| crystal | symmetry | case | theory | remark | V/N [A^3/atom] | experiment |
|---|---|---|---|---|---|---|
| hexagonal NbSiC₂ | P6₃mc | -1.6% [112̄0] uniaxial strain | PBE | - | 12 | - |
| monoclinic Ge₆S₃Se₂Te | P2/m | - | PBEsol | - | 21 | - |
| monoclinic ordered Ta₀.₆Nb₀.₄C | Cm | +1% [001] uniaxial strain | PBEsol | - | 11 | - |
| beta-InSe | P6₃/mmc | - | optB88-vdW | - | 31 | - |
| wurtzite GaAs | P6₃mc | - | PBE+D3 | - | 23 | GaAs (F-43m): volume 22.59 Å³/atom (diffraction) |
| trigonal PbAs₂O₆ | P3̄1m | - | RPBE | - | 14 | - |
| orthorhombic ZrTiGe₂Si₂ | F222 | +0.75% isotropic strain within the (001) plane | PET-OMat-S (machine-learned potential) | - | 17 | - |
| tetragonal TaSi₂C₃ | I4̄m2 | - | PBEsol | - | 12 | - |
| BiRuO3 | P4mm | - | CHGNet 0.3.0 (machine-learned potential) | - | 13 | - |
| tetragonal Li₄Cu₂GeSb | P4̄m2 | +1.2% isotropic strain within the (100) plane | PBE | - | 15 | - |
| cubic Sn₂FeTaO₆ | Fm3̄m | - | PBEsol | not the ground state | 12 | - |
| trigonal Fe₂Rh₃In | P3̄m1 | -1% isotropic strain within the (112̄0) plane | PET-OMat-S (machine-learned potential) | - | 15 | - |